Simulation summary

[DFT-LDA] bcc Nb: bulk modulus = 194 GPa; vs experiment: bulk modulus = 163.78 GPa (298 K)
[GGA-PBEsol] In₄GaAl₂P₇ (R3m), at 0.5 GPa: unit cell dimension a = 4.019 Å, c-axis lattice parameter = 69.05 Å, ρ_calc = 4.125 g/cm3, average distance from each atom to its closest neighbor = 2.419 Å, minimum first-shell distance around Al = 2.350 Å, largest Al–ligand distance in the first coordination shell = 2.423 Å
[HSE03] ordered MoS₀.₇₅Te₁.₂₅ (Cm), -3.6% uniaxial strain along [010]: calculated band gap = 0.68 eV
[PET-OMat-S (machine-learned potential)] HfMn₆Sn₆ (P6/mmm), +0.75% biaxial strain in the (0001) plane: energy difference ΔE with respect to the unstrained lattice = 1.383 meV per atom, avg. in-plane stress (+ = tension) = 1.659 GPa
[r²SCAN] NaGeI₃ (R3m): average electron effective mass = 0.27 mₑ
[GGA-PBEsol] BaNa₂S₂ (P3̄m1), on the lattice of BaAg2S2: lowest ω_opt(Γ) (< 0 if imaginary) = 131.1 1/cm, average ε∞ = 4.362, static refractive index n(0) averaged over directions = 2.088, refractive index difference ne − no = -0.069
[GGA-PBE] Y2Co2AlAs (P4mm): magnetic moment = 0.10 μB/atom
[non-SCC DFTB (tight binding)] SiO2 (C2221), -1.5% biaxial strain in the (100) plane: atomic volume = 13.4 A^3/atom; vs experiment: unstrained SiO2 (C2221): volume = 15.08 Å³/atom (diffraction)
[PBEsol+D3] zinc-blende SnC: GH = 89.75 GPa, isotropic Young's modulus in the Voigt–Reuss–Hill (VRH) scheme = 222.0 GPa, single-crystal elastic constant C11 = 216.9 GPa, single-crystal elastic constant C12 = 102.4 GPa, single-crystal elastic constant C44 = 121.3 GPa
[MACE-MPA-0 (machine-learned potential)] Li₂CdSiSe₄ (I4̄): lowest ω_opt(Γ) (< 0 if imaginary) = 58.58 1/cm
[optB88-vdW] zinc-blende SiGe (F-43m): atomic volume = 22.1 A^3/atom
[vdW-DF-cx] Ti₂CrN₃ (C2/m) (remark: doubtful: it includes the strain energy of another functional's geometry): E_f = -1.72 eV/atom
[r²SCAN] ordered Sn₀.₅Si₀.₅O₂ (F4̄3m), at 5 GPa: lowest ω_opt(Γ) (< 0 if imaginary) = -167.0 1/cm
[GGA-PBEsol] Mo₅Cr₂ (Fmmm), +2% biaxial strain in the (001) plane, other dimensions held: N(E) within ~0.2 eV of EF = 0.766 states/eV per atom, avg. in-plane stress (+ = tension) = 11.27 GPa
[GGA-PBE] TiCoGa₅ (P4/mmm): ρ_calc = 6.986 g/cm3, average distance from each atom to its closest neighbor = 2.538 Å, unit cell dimension a = 4.080 Å, c-axis lattice parameter = 6.502 Å, average Ti-site bond length (12 nearest neighbors) = 2.834 Å
[GGA-PBEsol] TaGe2 (I4/mmm), at 3 GPa: unit cell dimension a = 3.340 Å, c-axis lattice parameter = 8.408 Å, ρ_calc = 11.55 g/cm3, average distance from each atom to its closest neighbor = 2.737 Å, average Ta-site bond length (10 nearest neighbors) = 2.754 Å; vs experiment: TaGe2 (CrSi2 type, P6222) at ambient pressure: density = 11.28 g/cm³ (pycnometric)
[rev-vdW-DF2] PbMgS₂ (P3m1): atomic volume = 28.2 A^3/atom
[GGA-PBEsol] Nb₂O₅ (Pmmn): E_f = -2.73 eV/atom; vs experiment: Nb2O5 (phase not stated): formation enthalpy = -455.2 kcal/mol (298 K, combustion calorimetry)
[MACE-MPA-0+D3(BJ) (machine-learned potential)] Ga₂Al₅As₇ (C2), C2 order with 43% unlike pairs: E − E(C2 order, 48% unlike pairs) = -0.157 meV per atom
[r²SCAN] PbSc₂ZrO₆ (R32): hole eff. mass (directional harmonic avg.) = 2.997 mₑ
[MACE-MPA-0 (machine-learned potential)] CoCuSn₂ (P3̄m1): E_f = -0.03 eV/atom
[GGA-PBE] ordered Sc₀.₅Ga₀.₅N (Pna2₁) (remark: doubtful: it includes the strain energy of another functional's geometry): E_f = -0.97 eV/atom
[HSE06@PBE] GeBiSb₃S₇ (P3m1): calculated band gap = 0.77 eV
[DFT-LDA] Sn2GeSi (R3m), -2% uniaxial strain along [0001]: atomic volume = 26.9 A^3/atom
[MACE-MPA-0 (machine-learned potential)] BiSbTe₃ (Pnma) (remark: doubtful: it relaxed to a cell whose proportions differ from the given one's by over 8%): atomic volume = 37.5 A^3/atom
[MACE-MPA-0 (machine-learned potential)] BeZn₅S₅Te (P3m1): E_f = -0.75 eV/atom
[rev-vdW-DF2] ordered GeS₀.₁₂₅Se₀.₈₇₅ (Pm), +3.6% shear strain between [010] and [100] (remark: doubtful): average electron effective mass = 0.24 mₑ
[AM05] PdS₂ (Pa3̄), on the lattice of PdSe2: N(E) within ~0.4 eV of EF = 0.621 states/eV per atom
[GGA-PBE] Cd₃Mg₃SSe₅ (P3m1): E_f = -0.95 eV/atom
[optB88-vdW] Li₂BeSiO₄ (Pc), +1.5% uniaxial strain along [010] (remark: doubtful: the cell isn't fully relaxed): atomic volume = 9.1 A^3/atom; vs experiment: unstrained Li2BeSiO4 (Pc): volume = 8.88 Å³/atom (diffraction)
[r²SCAN] Zr3Al (Pm-3n), on the lattice of Nb3Al (remark: doubtful): N(E) within ~0.2 eV of EF = 0.981 states/eV per atom
[HSE] MnPS3, sheet, on the lattice of MnPSe3: calculated band gap = 2.14 eV